First-principles data

AlIrLi2O4 (P2/m, No. 10) (+2% (100) biaxial strain, out-of-plane dimension fixed) was studied in DSH, where its theoretical Eg equals 4.9 eV.
AlGaSb2O8 (P2) (-1% biaxial strain in the (001) plane) was studied in DFT-PBEsol, where its theoretical Eg equals 1.9 eV.
Sn7C (Amm2) was studied in HISS, where its theoretical Eg equals 0.0 eV.
wurtz-stannite Cu2MgS4Si (+1.5% (001) biaxial strain, out-of-plane dimension fixed) was studied in WC, where its theoretical Eg equals 1.5 eV. Experimentally, unstrained Cu2MgS4Si (orthorhombic, Pmn21) has a band gap of 3.2 eV.
NiO (R-3m, No. 166) (uniaxial strain ∥ [1-100]: -1%) was studied in DFT-HSE06 (remark: doubtful: the k-points may have missed a band edge, or a crossing of bands), where its theoretical Eg equals 4.6 eV. Experimentally, unstrained NiO (R-3m) has a band gap of 4.0 eV (powder, O K-edge x-ray emission and absorption).
Within DFT-HSE06, TiAl (P4/mmm) (on the lattice of MnAl) is found to have a theoretical Eg of 0.0 eV. Experimentally, unstrained TiAl (phase not stated) has a band gap of 0 eV (metallic, no gap).
As2CsMg4P (P4/mmm, No. 123) was studied in HISS, where its theoretical Eg equals 2.2 eV.
Within DFT-HSE06, NiRh2Ti3 (P4/mmm, No. 123) (with the lattice vectors of Ti3IrRh2) is found to have a theoretical Eg of 0.0 eV.
AlB4N5 (I-4m2, No. 119) (under an applied pressure of 5 GPa) was studied in DFT-HSE06, where its theoretical Eg equals 4.6 eV.
La3S3Sc2Se3Y (Cm, No. 8) (with the lattice vectors of La3YLu2Se3S3) was studied in DFT-HSE06, where its theoretical Eg equals 0.0 eV.
L12 Pt3Ti (Pm-3m, No. 221) (under uniaxial strain of +2% in the [111] direction, other dimensions fixed) was studied in DFT-HSE06, where its theoretical Eg equals 0.0 eV.
Within DFT-r2SCAN, Ge5Si3Ta2 (R3m, No. 160) is found to have a theoretical Eg of 0.0 eV.
Within rev-vdW-DF2, HgPbS (P3m1) is found to have a theoretical Eg of 0.5 eV.
Within DFT-HSE06, As2Ga3In3Sb4 (P3m1, No. 156) (with the lattice vectors of In3Al3As2Sb4) is found to have a theoretical Eg of 0.0 eV.
Within CAM-B3LYP, O9Sr3Ti2Zr (P-3m1, No. 164) is found to have a theoretical Eg of 6.9 eV.
Within DFT-HSE06, Ir2Si (P-62m) is found to have a theoretical Eg of 0.0 eV.
PdY (Cmcm, No. 63) (uniaxial strain ∥ [010]: +2.4%) was studied in DFT-HSE06, where its theoretical Eg equals 0.0 eV.
Within HISS, Mo2Si6Ta (C222, No. 21) is found to have a theoretical Eg of 0.0 eV.
Within DFT-PBEsol, In3Zr5 (Cmmm, No. 65) is found to have a theoretical Eg of 0.0 eV.
Within DFT-HSE06, N2OTi2 (C2/m, No. 12) (with the lattice vectors of Hf2N2O) is found to have a theoretical Eg of 2.5 eV.
Cd3Zn2Se2Te3 (R3m) (+1.5% biaxial strain in the (0001) plane, other dimensions held) was studied in LMBJ, where its theoretical Eg equals 1.5 eV.
Ga5InSb7Sc (R3m, No. 160) (with the lattice vectors of InGa5AlSb7) was studied in DFT-HSE06, where its theoretical Eg equals 0.8 eV.
As3Sr (C2/m, No. 12) (with the lattice vectors of BaAs3) was studied in HISS+SOC (remark: doubtful), where its theoretical Eg equals 0.4 eV.
AlO4ScZn (R3m, No. 160) (uniaxial strain ∥ [0001]: -1.2%) was studied in DFT-HSE06, where its theoretical Eg equals 5.1 eV.
Within DFT (LDA), Pt2RhSc (P4/mmm, No. 123) (uniaxial strain ∥ [100]: -2%) is found to have a theoretical Eg of 0.0 eV.
Within DFT (LDA), AsB2Cs6P3 (P1, No. 1) is found to have a theoretical Eg of 1.5 eV.
Within DD-PBE0, B3 BeTe (+1.5% (111) biaxial strain, out-of-plane dimension fixed) is found to have a theoretical Eg of 2.7 eV. Experimentally, unstrained BeTe (F-43m) has a band gap of 2.8 eV.
AuF6Fe (R-3, No. 148) was studied in N12-SX, where its theoretical Eg equals 2.4 eV.
Within rev-vdW-DF2, CdCuSb4Sn2 (I-4, No. 82) is found to have a theoretical Eg of 0.0 eV.
Within DFT-HSE06, Al3Cu2La (P6/mmm, No. 191) is found to have a theoretical Eg of 0.0 eV.
Within DD-r2SCANH+SOC, HfPtS8Sn2 (C2/m, No. 12) (+1.5% (100) biaxial strain) is found to have a theoretical Eg of 1.7 eV.
Within r2SCAN+D3(BJ), AgBaGa3 (I4mm, No. 107) (+2.4% (001) biaxial strain) is found to have a theoretical Eg of 0.0 eV.